Simulation summary

Q: What does DFT-PBEsol give for zincblende zinc sulfide in No. 216 (at 1.5 GPa) (remark: without LO-TO splitting)?
A: The highest phonon wavenumber at q = 0 (without LO–TO splitting) is 289 cm⁻¹.
When ZnS (F-43m) at ambient pressure is measured, the highest zone-centre phonon is 276.9 cm⁻¹ (inelastic neutron scattering at room temperature).

Q: What does SCAN give for perovskite potassium magnesium fluoride in No. 221 (remark: without LO-TO splitting)?
A: The highest phonon wavenumber at q = 0 (without LO–TO splitting) is 492 cm⁻¹.
As measured, KMgF3 (Pm-3m) has a highest zone-centre phonon of 457 cm⁻¹ (at room temperature, by far-infrared reflectivity, on a single crystal).

Q: What does DFT-r2SCAN give for Ti2CuAl in P4/mmm (remark: without LO-TO splitting)?
A: The highest phonon wavenumber at q = 0 (without LO–TO splitting) is 320 cm⁻¹.

Task: estimate the MACE-MPA-0 (machine-learned potential) result for Ta₂RuN₃ in No. 189 (remark: without LO-TO splitting).
Answer: highest phonon wavenumber at q = 0 (without LO–TO splitting) 503 cm⁻¹

Q: What does SevenNet-l3i5 (machine-learned potential) give for AgCuAl₃ in No. 156 (remark: without LO-TO splitting)?
A: The highest phonon wavenumber at q = 0 (without LO–TO splitting) is 266 cm⁻¹.

Q: What does PET-OMAD-S (machine-learned potential) give for CsCl-type YAg (remark: without LO-TO splitting)?
A: The highest phonon wavenumber at q = 0 (without LO–TO splitting) is 126 cm⁻¹.

Q: What does DFT-PBEsol give for Sr₂ZnN₂ in No. 139 (remark: without LO-TO splitting)?
A: The highest phonon wavenumber at q = 0 (without LO–TO splitting) is 661 cm⁻¹.

Task: estimate the PET-OMat-S (machine-learned potential) result for WC-type tantalum nitride (remark: without LO-TO splitting).
Answer: highest phonon wavenumber at q = 0 (without LO–TO splitting) 530 cm⁻¹

Task: estimate the DFT-PBEsol result for HfMoN₂ in No. 187 (remark: without LO-TO splitting).
Answer: highest phonon wavenumber at q = 0 (without LO–TO splitting) 527 cm⁻¹

Task: estimate the MACE-MPA-0 (machine-learned potential) result for antifluorite Mg2Sn in Fm-3m (remark: without LO-TO splitting).
Answer: highest phonon wavenumber at q = 0 (without LO–TO splitting) 199 cm⁻¹
Experiment gives Mg2Sn (Fm-3m) a highest zone-centre phonon of 221 cm⁻¹ (antifluorite, ceramic, 300 K, Raman spectroscopy).

Q: What does PET-MAD-S 1.6+D3(BJ) (machine-learned potential) give for AlBNP in No. 156 (-1.5% axial strain in the [11̄00] direction) (remark: without LO-TO splitting)?
A: The highest phonon wavenumber at q = 0 (without LO–TO splitting) is 814 cm⁻¹.

Task: estimate the DFT-r2SCAN result for RhAl₃ in No. 221 (remark: without LO-TO splitting).
Answer: highest phonon wavenumber at q = 0 (without LO–TO splitting) 379 cm⁻¹